Calculated properties

DFT-r2SCAN predicts that CsTlCu2Cl4 [I222] has a volume per atom of 30.6 Å³/atom. PET-OMat-S (machine-learned potential) gives Y2OsPt3Si4 [P-4m2] (+2.4% biaxial strain in the (001) plane) a volume per atom of 17.5 Å³/atom. DFT-r2SCAN gives TaAgZn6 [P4/mmm, #123] a volume per atom of 14.9 Å³/atom. HSE03 gives Lu3Rh2Pt [P4/mmm, #123] a volume per atom of 19.2 Å³/atom. DFT-PBEsol gives In2AlNAs2 [P-3m1, #164] a volume per atom of 17.7 Å³/atom. Stillinger-Weber (force field) predicts that ordered Cd0.8Hg0.2Se [I-4, #82] has a volume per atom of 27.8 Å³/atom. HSEsol predicts that Nb3Mn5Co3Ga [P3m1] has a volume per atom of 11.9 Å³/atom. DFT-r2SCAN predicts that NbNi [Pmma, #51] has a volume per atom of 14.0 Å³/atom. DFT-r2SCAN gives InScPt2Ga2 [P-3m1] a volume per atom of 17.4 Å³/atom. DFT-HSE06 predicts that BaMg2Au3 [P4/mmm, #123] has a volume per atom of 21.9 Å³/atom. PET-OMat-S (machine-learned potential) gives Y3InN2 [P63/mmc, #194] a volume per atom of 19.0 Å³/atom. DFT-r2SCAN gives MnFeAu4Pd3 [P1, #1] a volume per atom of 15.8 Å³/atom. PET-OMat-S (machine-learned potential) gives NiTi [P31m, #157] (at 2 GPa) a volume per atom of 13.4 Å³/atom. In experiments on NiTi (P21/m) at ambient pressure, the volume is 13.64 Å³/atom (diffraction). DFT-r2SCAN gives Co5Mo3 [P4/mmm, #123] a volume per atom of 12.6 Å³/atom. MACE-MPA-0 (machine-learned potential) predicts that LiHTe [Pmc21, #26] (+1.5% biaxial strain in the (100) plane) has a volume per atom of 23.5 Å³/atom. MACE-MPA-0 (machine-learned potential) gives Cd3Y3RhCuZn [P-62c, #190] a volume per atom of 21.6 Å³/atom. MACE-MPA-0 (machine-learned potential) gives PdAuAl2 [P-3m1, #164] a volume per atom of 17.8 Å³/atom. DFT-PBEsol predicts that Y3Ni2Hg3 [P-62m, #189] has a volume per atom of 20.7 Å³/atom. DFT-r2SCAN gives Pd5Si2 [C2/c, #15] (at 4 GPa) a volume per atom of 14.4 Å³/atom. DFT-HSE06 gives Nb8Rh [I4/mmm, #139] a volume per atom of 17.3 Å³/atom. DFT-PBEsol predicts that CaTe2O5 [C2/c, #15] has a volume per atom of 16.3 Å³/atom. Experiment gives CaTe2O5 (P21/c) a volume of 16.87 Å³/atom (293 K, diffraction). optPBE-vdW gives In2SnC [P63/mmc] a volume per atom of 21.0 Å³/atom. DFT-r2SCAN predicts that Zr4CoGa3 [Pmm2] has a volume per atom of 18.5 Å³/atom. PET-OMAD-S (machine-learned potential) predicts that Ti2VMo2 [R-3m, #166] (at 6 GPa) has a volume per atom of 14.4 Å³/atom.